Calculated properties

Calculations on InBi (space group P4/nmm) with LDA yield a volume of 29.1 Å^3/atom. Measurements on it find a volume of 29.88 Å³/atom (diffraction).
With AM05, we obtain for K2BaGeO4 (space group I-4) (at 12 gigapascals) a volume of 15.7 Å^3/atom.
Calculations on Hf3Nb4C3N4 (space group Cm) (+0.5% uniaxial strain along [010]) with r2SCAN yield a volume of 11.4 Å^3/atom.
Calculations on AuCuSn2 (space group P-31m) with PBE+D3(BJ) yield a volume of 21.1 Å^3/atom.
With PBEsol, we obtain for PbSnSeTe (space group P4/mmm) (+2% uniaxial deformation along [110]) a volume of 30.6 Å^3/atom.
With PET-MAD-S 1.6 (machine-learned potential), we obtain for orthorhombic BaTiO3 (at 4 gigapascals) a volume of 12.6 Å^3/atom. In experiments on BaTiO3 (Amm2) at ambient pressure, the volume is 12.87 Å³/atom (diffraction).
Calculations on wurtzite InP with GFN1-xTB (tight binding) yield a volume of 26.7 Å^3/atom. Experimentally, InP (F-43m) has a volume of 25.41 Å³/atom (diffraction).
Calculations on InGaPAs (space group R3m) (biaxially strained by +1.5% in the (0001) plane) with r2SCAN yield a volume of 24.8 Å^3/atom.
With PET-OMat-S (machine-learned potential), we obtain for Ge2Si3C5 (space group P3m1) (-1.5% biaxial strain in the (0001) plane) a volume of 10.9 Å^3/atom.
Calculations on Sr2RuHfO6 (space group I4/m) with PBE yield a volume of 13.1 Å^3/atom.
With MACE-MPA-0 (machine-learned potential), we obtain for Li2PbO2 (space group C2/c) a volume of 15.1 Å^3/atom.
With MACE-MPA-0 (machine-learned potential), we obtain for TaWMoRu (space group F-43m) (+3% biaxial strain in the (001) plane) a volume of 16.4 Å^3/atom.
Calculations on Hf2VC3 (space group C2/m) with PBE yield a volume of 11.4 Å^3/atom.
With revTPSS, we obtain for SrPbTi2O6 (space group P4/mmm) (biaxially strained by +1.5% in the (001) plane) a volume of 12.5 Å^3/atom.
Calculations on Pb2CuS3 (space group P-6) with PBE yield a volume of 29.6 Å^3/atom.
Calculations on FePSe3 (space group R-3) (biaxially strained by -1.5% in the (0001) plane) with PBE+D3(BJ) (remark: doubtful) yield a volume of 18.6 Å^3/atom. In the lab, unstrained FePSe3 (R3) shows a volume of 22.43 Å³/atom (diffraction).
With MACE-MPA-0 (machine-learned potential), we obtain for SnGeC14 (space group P-4m2) (biaxially strained by +0.5% in the (001) plane) a volume of 7.4 Å^3/atom.
Calculations on Pb2AlNbO6 (space group P4/mmm) with MACE-MPA-0 (machine-learned potential) yield a volume of 12.8 Å^3/atom.
With MACE-MPA-0 (machine-learned potential), we obtain for Sc3GaN4 (space group C2/m) a volume of 11.0 Å^3/atom.
Calculations on ZrSiO4 (space group R-3m) (at 6 gigapascals) with rigid-ion Morse (force field) yield a volume of 22.4 Å^3/atom. In the lab, ZrSiO4 (I41/amd) at ambient pressure shows a volume of 10.91 Å³/atom (diffraction).
Calculations on HfZrN2 (space group P4mm) (+2% biaxial strain in the (001) plane) with PBEsol yield a volume of 11.9 Å^3/atom.
Calculations on NbTiO4 (space group Cmmm) with PBEsol yield a volume of 11.0 Å^3/atom.
Calculations on LiCu2 (space group P-3m1) with r2SCAN yield a volume of 11.9 Å^3/atom.
Calculations on TiVC2 (space group R-3m) (-3% biaxial strain in the (11-20) plane) with GFN1-xTB (tight binding) yield a volume of 8.8 Å^3/atom.